Calculated properties

WTaSe3S (space group Pm), +0.75% equibiaxial strain in (001) by LDA (VWN) => average DOS within approximately ±0.2 eV of the Fermi level 0.500 states/eV per atom
Sc2BiSbSe2 (space group P4mm) by LDA => theoretical E_gap 0.00 eV
RbWF6 (space group R-3), on the lattice of RbCrF6 by TASK (remark: doubtful: the cells may be in different spin or electronic states, so their differences needn't come from the stated change) => average DOS within approximately ±0.2 eV of the Fermi level 1.399 states/eV per atom
SnTiS4 (space group I-4) by PBEsol (remark: doubtful) => static dielectric constant 12.4
Ga4AsBi3 (space group I-42m) by r2SCAN => minimum optical phonon frequency ω_min at the Γ point (imaginary modes negative) 41.91 cm-1
IrLaGe (space group P4/nmm) by PBEsol (remark: doubtful) => ρ(300 K) 63.6 micro-ohm cm
ordered MgSe0.25Te0.75 (space group Cmmm) by r2SCAN => density ρ 4.666 g/cm3, average nearest-neighbour interatomic distance 2.883 angstrom, unit-cell parameter a 8.261 angstrom, cell parameter along the b axis 11.67 angstrom, cell parameter along the c axis 4.129 angstrom, mean Mg-site bond distance (CN = 6) 2.920 angstrom
In3BP4 (space group Pmm2) by PBEsol => minimum optical phonon frequency ω_min at the Γ point (imaginary modes negative) 55.14 cm-1
Cs2Li4AsSb (space group Pmm2) by PBEsol (remark: doubtful) => static dielectric constant 12.5
zinc monoselenide (space group R3m) by AM05 => theoretical E_gap 1.34 eV; vs experiment: ZnSe (F-43m): band gap 2.58 eV (298 K, direct)
NbRuRhCu (space group Pmmm) by r2SCAN => average DOS within approximately ±0.2 eV of the Fermi level 0.893 states/eV per atom, average Fermi velocity 2.861 10⁵ m/s, direction-averaged Drude plasma frequency 4.486 eV, orientation-averaged ρλ product 9.417 10⁻¹⁶ Ω m²
HgNa2Te (space group Fm-3m) by PBEsol => formation enthalpy -0.63 eV atom⁻¹
AlGa2PAs2 (space group Imm2) by PBEsol => compression modulus 75 GPa
Pt8Ta (space group I4/mmm) by r2SCAN => volume per atom 15.4 Å3/atom
Ga6InAs7 (space group R3m) by PBEsol => formation enthalpy -0.28 eV atom⁻¹
HfSn2C3 (space group P3m1) by r2SCAN => harmonic mean of the directional hole effective masses 0.477 m₀
diarsenic triselenide (space group C2/m), uniaxial [100] strain of -3% by r²SCAN+D3(BJ) => energy relative to the unstrained structure 3.050 meV/atom, uniaxial stress (tension positive) -1.415 GPa
PtSeTe (space group P3m1) by LDA => theoretical E_gap 0.00 eV
aluminium arsenide (space group P4_2/mnm) by PET-OMat-S (machine-learned potential) => volume per atom 24.7 Å3/atom; vs experiment: AlAs (F-43m): volume 22.67 Å³/atom (diffraction)
SnRu3CaGe (space group P-6m2) by LDA (remark: doubtful: it includes the strain energy of another functional's geometry) => formation enthalpy -0.08 eV atom⁻¹
In3Ca (space group Pm-3m) by PBEsol => volume per atom 24.9 Å3/atom
Ga2At3 (space group I4_1/amd) by HSE06 => volume per atom 37.7 Å3/atom
ZB indium monophosphide, sheared by +2.4% between the [110] and [001] axes by PBE0-1/3 => theoretical direct band gap 2.440 eV; vs experiment: unstrained InP (zincblende, F-43m): band gap 1.42 eV (direct)
Nb5Ru (space group P4/mmm) by r²SCAN+SOC => volume per atom 17.2 Å3/atom